Computed values

At the PBE level, rock-salt mercuric sulfide shows an atomic volume of 21.7 Å³ per atom. Experiment gives HgS (F-43m) a volume of 25.05 Å³/atom (diffraction). According to optB88-vdW, ZrPtS2Se2 [P2/m] has a calculated bandgap of 0.45 eV. According to EAM (force field), Fe2PdPtNi4 [Pmm2] has a Hill shear modulus of 53.90 GPa, a polycrystalline Young's modulus (Hill) of 146.1 GPa, a ν (Hill average) of 0.355, a polycrystalline longitudinal elastic wave velocity vl of 4.607 km/s, a shear sound speed (polycrystalline) of 2.184 km/s and an elastic Debye temperature θD of 320.4 K. According to PBEsol, PbMgSeTe [P3m1] (on the lattice of PbCdSeTe) has an electron effective mass of 0.40 m_e. According to r2SCAN, Al3PAsSb [P3m1] has a calculated minimum vertical band gap of 1.137 eV. At the r2SCAN level, In2GaAlS6 [P-6m2] shows an elastic Debye temperature θD of 341.9 K. At the PBE level, SnPbSi2Ge4 [I-4] shows an atomic volume of 26.2 Å³ per atom. According to PBEsol, K4SnO4 (potassium orthostannate) [P-1] has an electron effective mass of 0.45 m_e. According to LDA, zinc-blende HgSe [F-43m] has a K0 of 58 GPa. In experiments on it, the bulk modulus is 51.7 GPa (zincblende). At the MACE-MPA-0 (machine-learned potential) level, rutile manganese difluoride [P42/mnm] (+1.2% biaxial strain in the (001) plane) (remark: not the ground state) shows a strain energy per atom of 1.293 meV atom⁻¹ and an average in-plane normal stress (+ tensile, − compressive) of 1.241 GPa. At the MACE-MPA-0+D3(BJ) (machine-learned potential) level, Cu2HgSiSe4 [I-4] (-1.6% biaxial strain in the (001) plane) shows a strain energy per atom of 1.875 meV atom⁻¹ and an average in-plane normal stress (+ tensile, − compressive) of -0.848 GPa. At the r2SCAN level, TaNb4P5 [R-3m] shows a density of electronic states g(E) within roughly 0.2 eV on either side of the Fermi level of 0.676 states/eV per atom.